AM05 gives MoAg in Cmmm, no. 65 (+3% [100] uniaxial strain) an average volume per atom of 15.8 Å³ per atom. GGA-PBEsol gives Mn2Au in I4/mmm, no. 139 (remark: not the ground state) an electronic density of states near the Fermi level (within about 0.2 eV) of 0.758 states/eV per atom, a Fermi-surface average of vF of 3.388 10⁵ m/s, a spin polarization ratio near the Fermi energy of 23.64 % and a highest spin moment of any atom of 3.218 μB. In experiments on it, the ordered moment is 4 μB (tetragonal I4/mmm, for Mn, neutron powder diffraction). PET-OMAD-S (machine-learned potential) predicts that CsN2 in I4/mmm, no. 139 (at the lattice parameters of CsO2) has a lowest optical-branch frequency at the BZ center (negative for an imaginary mode) of 164.6 cm^-1. SevenNet-l3i5+D3(BJ) (machine-learned potential) gives RbLiMgF4 in P4/mmm, no. 123 (at 4 gigapascals) an average volume per atom of 13.9 Å³ per atom. PBE+D3(BJ) predicts that TaWSSe3 in P3m1, no. 156 (-3% strain along the [11-20] axis, no transverse cell relaxation) has a calculated band gap of 0.00 eV. HSE06@PBE gives CsTlAs2F12 in P-1, no. 2 (-3.6% isotropic strain within the (001) plane) a calculated band gap of 6.00 eV. PBE+D3(BJ) gives CuSnO2 in P4mm, no. 99 a formation enthalpy of -0.82 eV/atom. GGA-PBEsol gives TiSiO4 in Pmn21, no. 31 (remark: without LO-TO splitting) a highest optical phonon frequency at Γ of 885 cm^-1. PET-MAD-S 1.6 (machine-learned potential) predicts that Pb2SiGe3 in P3m1, no. 156 has a Voigt–Reuss–Hill shear modulus of 24.07 GPa, a modulus of elasticity (Hill average) of 62.47 GPa, an elastic constant C11 of 83.82 GPa, an elastic constant C12 of 34.49 GPa, an elastic constant C13 of 32.77 GPa and an elastic constant C33 of 95.90 GPa. PET-OMAD-S (machine-learned potential) gives VTiSi2 in Cmmm (remark: without LO-TO splitting) a highest optical phonon frequency at Γ of 397 cm^-1. GGA-PBEsol gives Sn3SiO8 in R-3, no. 148 a formation enthalpy of -1.88 eV/atom. GGA-PBE gives Nb3WO8 in P2/m (at 5 GPa) an electronic density of states near the Fermi level (within about 0.4 eV) of 0.441 states/eV per atom. GGA-PBEsol predicts that Ruddlesden-Popper Sr2TiO4 (at 6 gigapascals) (remark: doubtful) has an electron band mass of 0.57 mₑ. GGA-PBEsol gives Cd2SeTe in P3m1, no. 156 a Voigt–Reuss–Hill shear modulus of 14.34 GPa, a modulus of elasticity (Hill average) of 39.01 GPa, an elastic constant C11 of 66.55 GPa, an elastic constant C12 of 38.64 GPa and an elastic constant C13 of 32.59 GPa. PET-OMat-S (machine-learned potential) gives PbGe in F-43m, no. 216 a Voigt–Reuss–Hill shear modulus of 22.12 GPa, a modulus of elasticity (Hill average) of 54.05 GPa, an elastic constant C11 of 54.81 GPa, an elastic constant C12 of 21.16 GPa, an elastic constant C44 of 26.57 GPa and a ν_VRH of 0.222. GGA-PBEsol gives a freestanding sheet of VTe2 (+1% in-plane biaxial strain) a mean nearest-neighbor separation of 2.673 Å, a vertical distance between the top and bottom atoms of 3.451 Å, a minimum first-shell distance around Te of 2.673 Å and a longest Te–X distance (X = first-shell neighbor) of 2.673 Å. GGA-PBE predicts that VN in Fm-3m (at 9 GPa) has a DOS at the Fermi level of 0.875 states/eV per atom, a Fermi-surface average of vF of 4.473 10⁵ m/s, a Voigt–Reuss–Hill shear modulus of 174.3 GPa, a modulus of elasticity (Hill average) of 449.5 GPa, an elastic constant C11 of 704.2 GPa and an elastic constant C12 of 181.1 GPa. When VN (NaCl type, Fm-3m) at ambient pressure is measured, the shear modulus is 142 GPa. When VN (cubic, Fm-3m) is measured, the C11 is 537 GPa (epitaxial single-crystal film on MgO(001), 2.6 um thick, SAW velocity directional variation) and the C12 is 121 GPa (epitaxial single-crystal film on MgO(001), 1.2 um thick, SAW velocity directional variation). When VN (cubic, Fm-3m) at ambient pressure is measured, the Young's modulus is 380 GPa (298 K). GGA-PBEsol gives Cd3SeTe2 in P3m1, no. 156 a lowest optical-branch frequency at the BZ center (negative for an imaginary mode) of 27.57 cm^-1. r2SCAN+SOC predicts that MgZn3SeTe3 in P3m1, no. 156 (at 3 gigapascals) has an electron band mass of 0.15 mₑ. GGA-PBEsol predicts that cubic perovskite BaSnO3 has an electron band mass of 0.15 mₑ. As measured, BaSnO3 (Pm-3m) has an electron mass of 0.4 m_e (film, 298 K, La-doped, epitaxial on (001) SrTiO3, from thermopower vs carrier density). PBE+U gives Ni3TeO6 in R3 (no spin) (remark: doubtful: it includes the strain energy of another functional's geometry) a relative energy E_rel (FM-initialized state taken as zero) of 1563 meV per Ni atom. PET-OMAD-S (machine-learned potential) gives NbAs in I41md (remark: without LO-TO splitting) a highest optical phonon frequency at Γ of 271 cm^-1. Experimentally, it has a highest zone-centre phonon of 268.2 cm⁻¹ (non-centrosymmetric body-centred tetragonal (NbAs type), single crystal, 300 K, polarized micro-Raman). MACE-MPA-0 (machine-learned potential) predicts that α-LaC2 (-0.8% [001] uniaxial strain) has a lowest optical-branch frequency at the BZ center (negative for an imaginary mode) of 257.0 cm^-1. GGA-PBE predicts that otavite (CdCO3) in R-3c, no. 167 (-3.6% biaxial strain in (10-10), no Poisson relaxation) has a static k value of 12.4. GGA-PBEsol predicts that orthorhombic CaCl2 in Pnnm, no. 58 has a calculated band gap of 5.26 eV. When CaCl2 (Pnnm) is measured, the band gap is 10.5 eV (single crystal, XPS and quantum yield). GGA-PBEsol gives CoNi3Si4 in R3, no. 146 a length of lattice vector a of 6.292 Å, a c of 7.650 Å, a theoretical density of 6.598 g cm⁻³, a mean nearest-neighbor separation of 2.330 Å, a minimum first-shell distance around Ni of 2.340 Å and a longest Ni–X distance (X = first-shell neighbor) of 2.749 Å. r²SCAN predicts that PtPb4C4Sn in P3m1, no. 156 has an electronic density of states near the Fermi level (within about 0.2 eV) of 0.460 states/eV per atom. PBE+D3(BJ) gives ZrPbSe4 in P-3m1 a theoretical density of 6.673 g cm⁻³, a mean nearest-neighbor separation of 2.775 Å, a length of lattice vector a of 3.856 Å, a c of 23.75 Å and an average distance from the Pb site to its 6 nearest neighbors of 2.860 Å. LDA gives CsNC in Amm2, no. 38 a formation enthalpy of -0.21 eV/atom. In experiments on CsNC (Pm-3m), the formation enthalpy is -27 kcal/mol (298 K). revPBE predicts that FeCoB2 in P21/m, no. 11 has a net spin moment of 0.26 μB/atom. PW91 predicts that a sheet of SnSe (-1% biaxial strain in its plane) has an IP of 4.29 eV. rev-vdW-DF2 predicts that NbWTe4 in P-6m2 (+3.6% uniaxial strain along [1-100]) has an electronic density of states near the Fermi level (within about 0.2 eV) of 0.563 states/eV per atom, a strain energy of 9.768 meV per atom and a σ (uniaxial, tension positive) of 3.480 GPa.